Q: What does r2SCAN meta-GGA give for Cd1 Ga1 Sb1 Te1 (#160) (temperature: 300, grain: 20)?
A: The maximum directional lattice thermal conductivity at room temperature from the Boltzmann transport equation with r2SCAN is 8.14 W/(m K), the lattice contribution to the thermal conductivity at room temperature (directional average, single isotope per element, r2SCAN + BTE) is 7.72 W/(m K), the four-phonon (4ph) share of scattering among the phonons responsible for heat transport at room temperature from the Peierls–Boltzmann equation in r2SCAN is 19.6 %, the phonon MFP at 50% of cumulative κ_L at room temperature from the Boltzmann transport equation with r2SCAN is 63.0 nm, the κ_ph,a (300 K, r2SCAN BTE) is 8.14 W/(m K) and the b-axis κ_l at room temperature obtained by solving the BTE with the r²SCAN functional is 8.14 W/(m K).

Q: What does r2SCAN meta-GGA give for Ga3 Ru4 Ta1 (#139)?
A: The magnetic moment is 0.00 Bohr magnetons per atom.

Q: What does r2SCAN meta-GGA give for a (001) slab of Sr2 Zn7 (#63)?
A: The work function is 3.15 eV.

Q: What does r2SCAN meta-GGA give for a (0001) slab of Li4 O8 Sn3 (#166)?
A: The surface energy γ is 0.62 J m⁻².

Q: What does r2SCAN+rVV10 give for kesterite Ag2ZnGeS4 (#82)?
A: The modulus of elasticity in shear is 16 GPa and the elastic modulus (E) is 45 GPa.

Task: estimate the phonons at Γ and the response to a field (r2SCAN+rVV10) result for chalcopyrite AGS.
Answer: static relative permittivity supplied to AMSET 8.9 and effective polar optical phonon energy ħω_po 38 meV

Q: What does rev-vdW-DF2 give for LaHCl2 (P63/mmc)?
A: The magnetic moment is 0.00 Bohr magnetons per atom.

Task: estimate the r2SCAN meta-GGA result for Li1 S4 Sc3 (#65).
Answer: ΔH_f -2.10 eV per atom

Task: estimate the r2SCAN meta-GGA result for a (001) slab of niobyl phosphate (NbO(PO4)) (#85).
Answer: surface energy γ 0.40 J m⁻²

Q: What does r2SCAN meta-GGA give for ordered Ge0.5Si0.5O2 (#82)?
A: The ΔH_f is -2.35 eV per atom.

Q: What does an independent-particle absorption spectrum (r2SCAN+rVV10, shifted to HSE06's gap) give for Cd1 Ge2 P4 Zn1 (#82) (gap: HSE06, wavelength: 589, thickness: 500)?
A: The theoretical absorption onset relative to the band gap is 0.18 eV, the refractive index at 589 nm is 3.71 and the birefringence Δn at 589 nm is 0.073.

Q: What does r2SCAN meta-GGA give for the (10-1) surface of CuV2O6 (P-1)?
A: The ionization potential is 7.41 eV.

Task: estimate the Boltzmann equation in PET-MAD, on a structure that the potential relaxed and DFT didn't result for Cd1 Cu2 S1 Se3 Sn1 (#8) (temperature: 300).
Answer: mean relative phonon linewidth at room temperature (BTE, machine-learning potential) 4.26 %, off-diagonal share of the lattice thermal conductivity at room temperature in an MLIP-based BTE calculation 2.34 %, 4ph share of the total scattering rate of heat-carrying phonons at room temperature (phonon BTE with an ML potential) 20.3 % and MLIP-BTE mean free path Λ_50 at 50% thermal conductivity accumulation at room temperature 156.6 nm

Task: estimate the r2SCAN+rVV10 result for Cl2 Mg2 S1 (#164).
Answer: phonon MFP at 50% of cumulative κ_L at room temperature from the Boltzmann transport equation with r2SCAN 20.1 nm and four-phonon (4ph) share of scattering among the phonons responsible for heat transport at room temperature from the Peierls–Boltzmann equation in r2SCAN 6.9 %

Task: estimate the r2SCAN meta-GGA result for zinc(II) sulfide (ZnS) (#160).
Answer: mean atomic volume 19.6 Å³ per atom
Experiment gives it a volume of 19.78 Å³/atom (diffraction).

Q: What does r2SCAN, for the best-conducting or the mean polarisation give for La7 O2 Pb3 (#65) (remark: above a zero of ε1 at 1.03 eV that is too damped to count)?
A: The lowest plasmon energy for the most conductive or the average polarisation is 8.30 eV.